Computed values

Formula	Space group	experimental value	Theory	Remark	Result
MgZr3O	Cmcm, no. 63	-	r2SCAN meta-GGA	-	bare intraband plasma frequency ħω_p 2.91 eV; minimum unscreened plasma energy over polarizations 1.74 eV; energy of the lowest-lying plasmon 6.45 eV; solar absorptivity of the opaque material 44 %; visible light transmittance of a 10 nm film 22 %; width of the hyperbolic frequency range 0.00 eV
NaAu(IO3)4	P21/c	NaAu(IO3)4 (P1): band gap = 2.6 eV	HSE06 hybrid DFT	-	theoretical band-gap energy 3.59 eV
Na2CaPuF8	I-4m2, no. 119	-	r2SCAN meta-GGA	-	μ_0M_s 0.29 T
Sc2Zr	R32, no. 155	-	r2SCAN meta-GGA	-	occupation n_3d per Sc atom 1.8; scandium 3d band centre (filled states only, Fermi level at zero) -0.92 eV; occupation n_4d per Zr atom 3.2; zirconium 4d band centre (filled states only, Fermi level at zero) -0.99 eV
Zr2TiN3	I4/mmm, no. 139	-	r2SCAN meta-GGA	-	bare intraband plasma frequency ħω_p 7.08 eV; minimum unscreened plasma energy over polarizations 4.77 eV; energy of the lowest-lying plasmon 3.07 eV; width of the transparency window above the plasmon 0.00 eV; LSPR quality factor −ε′/ε″ (λ = 633 nm) 3.5; solar absorptivity of the opaque material 21 %
FeO	C2/c, no. 15	FeO (cubic, Fm-3m): shear modulus = 46.8 GPa (single crystal, isotropic average, zero-pressure intercept of linear fit below 4.7 GPa, GHz ultrasonic interferometry); FeO (wustite, Fm-3m): density = 5.86 g/cm³; FeO (wüstite, Fm-3m): bulk modulus = 153 GPa (298 K, isothermal, K' fixed at 4)	r²SCAN+U	-	shear elastic modulus 62.7 GPa; Young's modulus of elasticity 167 GPa; Poisson ratio 0.33; crystal density 5.79 g/cm³; bulk modulus B 159 GPa; A_U 0.44
LaNiRu2Ga4	R-3m, no. 166	-	r2SCAN meta-GGA	-	interband imaginary permittivity ε″ at 3 eV 11; interband imaginary permittivity ε″ at 5 eV 7.1
Ru2PdPt3	P4/mmm, no. 123	-	r2SCAN meta-GGA	-	μ_0M_s 0.22 T; spin polarization ratio at the Fermi level 24 %
HoCrBr6	C2, no. 5	-	HSE06 hybrid DFT	4f moments left out	largest magnitude of the magnetisation integrated over one Cr-centred atomic sphere 2.93 Bohr magnetons
SrBi2S4	Cmcm, no. 63	-	r²SCAN+rVV10	-	pressure coefficient of the band gap dE_g/dP -14.5 meV/GPa; theoretical slope of E_g versus the natural logarithm of volume 0.92 eV; theoretical direct-gap volume deformation potential a_V 0.92 eV; bulk modulus B 63.0 GPa
LaYAg	Cmcm, no. 63	-	r2SCAN meta-GGA	-	minimum Y–Ag interatomic distance 3.01 angstrom; minimum La–Ag interatomic distance 3.34 angstrom
Pd2CuGa8	C2/m, no. 12	-	r2SCAN meta-GGA	-	DOS(E_F) 0.23 per eV per atom